Within r2SCAN-L, stibnite antimony sulfide in #62 is found to have a mean atomic volume of 26 Å3/atom. As measured, Sb2S3 (Pnma) has a volume of 24.25 Å³/atom (diffraction).
Within r2SCANh, Cu in Fm-3m is found to have a mean atomic volume of 12 Å3/atom. In experiments on Cu (Fm-3m), the volume is 11.81 Å³/atom (diffraction).
Within revPBE+D3, BaCu2GeS4 in P3121 is found to have a mean atomic volume of 21 Å3/atom. Experimentally, BaCu2GeS4 (P31) has a volume of 21.65 Å³/atom (diffraction).
Within PBE+D3, orthorhombic CaCl2 in Pnnm is found to have a mean atomic volume of 27 Å3/atom. When it is measured, the volume is 28.09 Å³/atom (diffraction).
Within LDA, C15 Cr$_{2}$Zr in #227 is found to have a mean atomic volume of 14 Å3/atom. In the lab, it shows a volume of 15.65 Å³/atom (diffraction).
Within PBEsol, PbFe12O19 in P63/mmc is found to have a mean atomic volume of 9 Å3/atom. In the lab, it shows a volume of 10.44 Å³/atom (diffraction).
RhSn2 in I4/mcm was studied in PBE+D3, where its mean atomic volume equals 20 Å3/atom. Measurements on RhSn2 (I4/mcm) find a volume of 19.37 Å³/atom (diffraction).
GdN in Fm-3m was studied in PBE, where its mean atomic volume equals 15 Å3/atom. Measurements on GdN (Fm-3m) find a volume of 15.62 Å³/atom (diffraction).
1:2 ordered perovskite barium magnesium tantalate was studied in HSEsol, where its mean atomic volume equals 13 Å3/atom. In experiments on it, the volume is 13.65 Å³/atom (diffraction).
Within SCAN, rhombohedral antimony is found to have a mean atomic volume of 30 Å3/atom. When it is measured, the volume is 30.14 Å³/atom (diffraction).
Within r2SCAN, Bi$_{2}$Mg$_{2}$Ca in #164 is found to have a mean atomic volume of 30 Å3/atom. When it is measured, the volume is 29.76 Å³/atom (diffraction).
Within revPBE+D3, magnesium tantalate in #136 is found to have a mean atomic volume of 12 Å3/atom. Experiment gives it a volume of 11.38 Å³/atom (diffraction).
hafnium tin carbide MAX phase was studied in LDA, where its mean atomic volume equals 17 Å3/atom.
Within vdW-DF2, C15 V$_{2}$Hf is found to have a mean atomic volume of 17 Å3/atom. Experimentally, V2Hf (Fd-3m) has a volume of 16.97 Å³/atom (diffraction).
Within revPBE+D3, ZnMn$_{2}$As$_{2}$ in #164 (remark: D3 may have made this false) is found to have a mean atomic volume of 17 Å3/atom. In experiments on ZnMn2As2 (P-3m1), the volume is 19.13 Å³/atom (diffraction).
Within B3LYP, ZrO2 in P42/nmc is found to have a mean atomic volume of 12 Å3/atom. Experiment gives it a volume of 11.16 Å³/atom (diffraction).